Computed values

* Pb2HfZrO6 (lead hafnium zirconium oxide) (space group P4mm, #99), (100) in-plane biaxial strain of +1%: PBEsol CBM effective mass 0.33 m₀
* CoCuAl2 (space group Cmme), +3% biaxial strain in the (001) plane, other dimensions held: EAM (force field) (remark: doubtful: it relaxed to a cell whose proportions differ from the given one's by over 8%) strain energy 18.13 meV per atom, mean in-plane normal stress in the tension-positive convention 6.784 GPa
* Ti4H5 (titanium hydride) (space group P-42m, #111), (001) in-plane biaxial strain of -3%: PBE electronic density of states near the Fermi level (within about 0.2 eV) 0.566 states/eV per atom, strain energy 6.947 meV per atom, mean in-plane normal stress in the tension-positive convention -4.542 GPa
* wolframite-type FeWO4, spin-restricted: PBE calculated VBM–CBM gap 0.00 eV
* Al2AsP (space group P3m1): GFN1-xTB (tight binding) lowest Γ-point phonon frequency excluding acoustic modes (imaginary reported as negative) 67.16 1/cm
* MgZnSiO4 (space group Imma, #74), (001) in-plane biaxial strain of -0.8%: MACE-MPA-0 (machine-learned potential) strain energy 0.796 meV per atom, mean in-plane normal stress in the tension-positive convention -1.581 GPa
* GeSb2Se2Te2, 2D slab: rev-vdW-DF2 (remark: doubtful) electron affinity χ 4.28 eV
* ordered Nb0.75Ta0.25O2 (space group C222, #21), ε_biax = +2% in the (100) plane, all other strains zero: r2SCAN (remark: doubtful) electronic density of states near the Fermi level (within about 0.4 eV) 0.214 states/eV per atom, strain energy 9.493 meV per atom
* Cs2RbNi2F9 (space group P63/mmc): PBE+U volume 18.3 Å3/atom
* VPtNi (space group Pmmm), -3% biaxial strain in the (001) plane: PBEsol electronic density of states near the Fermi level (within about 0.2 eV) 0.734 states/eV per atom, strain energy 35.80 meV per atom, mean in-plane normal stress in the tension-positive convention -15.43 GPa
* Mg2In2O5 (magnesium indium oxide) (space group P63/mmc, #194): PBE volume 13.4 Å3/atom
* Sc2AlP3 (scandium aluminum phosphide) (space group P-6m2, #187), under 2.5 GPa pressure: PBEsol a-axis lattice constant 3.617 Å, lattice parameter c 9.212 Å, density ρ 3.339 g cm⁻³, average nearest-neighbor distance 2.579 Å, minimum first-shell distance around Sc 2.604 Å, largest Sc–ligand distance in the first coordination shell 2.627 Å
* YLuSi2O7 (space group C2): r2SCAN volume 12.8 Å3/atom
* alpha-AlAsO4, (0001) in-plane biaxial strain of +1.5%: PBE0@PBE calculated minimum vertical band gap 6.808 eV
* 4H-SiC: PET-MAD-S 1.6+D3(BJ) (machine-learned potential) volume 10.2 Å3/atom [expt.: SiC (R3m): volume 10.33 Å³/atom (diffraction)]
* ordered TiGa0.5Al0.5 (space group P4/mmm, #123), +4.5% uniaxial deformation along [110], cell otherwise fixed: r2SCAN electronic density of states near the Fermi level (within about 0.2 eV) 0.765 states/eV per atom, ⟨v_F⟩ 3.848 10⁵ m/s
* cubic BaSnO3 (space group Pm-3m, #221), initialized in Pm-3m symmetry: PBEsol calculated minimum vertical band gap 1.216 eV [expt.: smallest direct gap 3.57 eV (cubic perovskite, single crystal, 300 K, STEM-EELS)]
* Pb2ScNbO6 (lead scandium niobium oxide) (space group P4/mmm, #123): MACE-MPA-0+D3(BJ) (machine-learned potential) lowest Γ-point phonon frequency excluding acoustic modes (imaginary reported as negative) -191.5 1/cm
* MgZnAl4O8 (space group F-43m), +1.5% biaxial strain in the (111) plane: PBEsol calculated VBM–CBM gap 4.12 eV
* Sc2BiFeO6 (space group Cm), +1% biaxial strain in the (001) plane: PBE maximum local spin moment 4.300 μB
* PbZnSeTe (space group Fmmm), at 6 GPa: PBE electronic density of states near the Fermi level (within about 0.2 eV) 0.443 states/eV per atom
* WTaC2 (space group P4/mmm): PBE Θ_D (elastic) 552.6 K
* fcc Co, -1% axial strain in the [110] direction: EAM (force field) volume 11.3 Å3/atom [expt.: unstrained Co (Fm-3m): volume 11.13 Å³/atom (diffraction)]
* SnSb2Te4 (space group I-4m2, #119): PET-OMAD-S (machine-learned potential) volume 32.2 Å3/atom [expt.: SnSb2Te4 (R-3m): volume 31.94 Å³/atom (diffraction)]